GeSSe [Pc] by PET-OMAD-S (machine-learned potential) → aggregate shear-wave velocity VS 1.763 km/s, ΘD (elastic) 198.3 K
Sn2SSe [P21/c] by PET-MAD-S 1.6 (machine-learned potential) (remark: doubtful: it relaxed to a cell whose proportions differ from the given one's by over 8%) → formation energy per atom -0.48 eV/atom
SnZnY [Imma] by DFT (PBEsol) → cell volume per atom 21.5 A^3/atom
InB3P4 [P-43m], under uniaxial strain of +1.6% in the [111] direction by DFT (PBE) → E(ε) − E(0) 2.416 meV per atom, uniaxial tensile stress (negative in compression) 3.302 GPa
GaY3N4 [R-3m] by SevenNet-0 (machine-learned potential) → cell volume per atom 13.5 A^3/atom
Sn3SiC2 [P3m1], -2.4% biaxial strain in the (0001) plane by rVV10 → DOS within ~0.2 eV of EF 0.261 states/eV per atom, E(ε) − E(0) 15.36 meV per atom, average of the two in-plane principal stresses (tension taken as positive) -5.546 GPa
TiWAl6 [P4/mmm] by DFT (PBE) (remark: without LO-TO splitting) → highest optical phonon frequency at Γ 364 cm⁻¹
CdZn2SSe2 [Cm], +1% uniaxial strain along [100] by Stillinger-Weber (force field) → cell volume per atom 23.5 A^3/atom
ordered Hf0.25Zr0.5Ti0.25N [Cmme] by DFT-LDA (remark: doubtful: it includes the strain energy of another functional's geometry) → energy relative to the I4/mmm ordering -8.950 meV per atom
B1 TiC by DFT (PBEsol) → DOS within ~0.2 eV of EF 0.151 states/eV per atom, average Fermi velocity 5.609 10⁵ m/s
Cu6Ca2P5 [I4/mmm] by AM05 → calculated band gap Eg 0.00 eV [observed: band gap 0 eV (a metal, no gap)]
spinel Sn3N4 by HSE06@PBE → calculated band gap Eg 1.54 eV [observed: band gap 1.55 eV (γ, spinel)]